Li₉NS₃ (Pm-3m) by r2SCAN → volume 12.7 Å³/atom
La₂MoO₆ (P2₁2₁2₁) by HSE06 → calculated VBM–CBM gap 3.90 eV [observed: La2MoO6 (I-42m): band gap = 3.65 eV (powder, absorption edge from reflection spectrum)]
Mn₅B₆ (Cmmm), u: 7.0, double counting: fixed, bands: pbesol, kelvin: 600 by PBEsol+DMFT at 600 K with U = 7 eV and a fixed double counting → magnetic-ion contribution to the states at the poorer edge of the DMFT gap (0 if there is no gap or a wide band sets it) 0.00 %
telluronevskite (Bi₃TeSe₂) (P-3m1) by rev-vdW-DF2 → density 8.00 g/cm³, ΔE vs. competing phases 28 meV per atom, density of states at the Fermi level 0.04 per eV per atom
phi-Mn₃Al₁₀ by r2SCAN → maximum magnetic moment on an individual atom 2.35 μ_B, μ_0M_s 0.00 T, magnitude of the spin polarisation P at the Fermi energy 0.00 %, magnetic energy difference ΔE = E_other − EFM (lowest-energy other order) -35 meV per magnetic atom
LaCoO₃ (C2/c) by HSE06 → calculated VBM–CBM gap 2.39 eV [observed: LaCoO3 (rhombohedral distorted perovskite, R-3c): band gap = 0.6 eV]
Sr₃Ni₂Cu₄P₆ (Immm) by r2SCAN → formation energy from the elements -0.71 eV/atom
SrRh2H7 (I4/mmm) by r2SCAN → G 18 GPa, modulus of elasticity 46 GPa
Y₃C₂(001) surface (C2/m) by r2SCAN → γ_surf 1.24 J/m2
Al4C2SeS (I-4) by r2SCAN → formation energy from the elements -0.64 eV/atom
CoTe₂O₅ (Pnma) by r2SCAN+U → calculated VBM–CBM gap 2.97 eV
Cu₂Al₂Se₃S (C2) by r2SCAN+rVV10 → volume 20.5 Å³/atom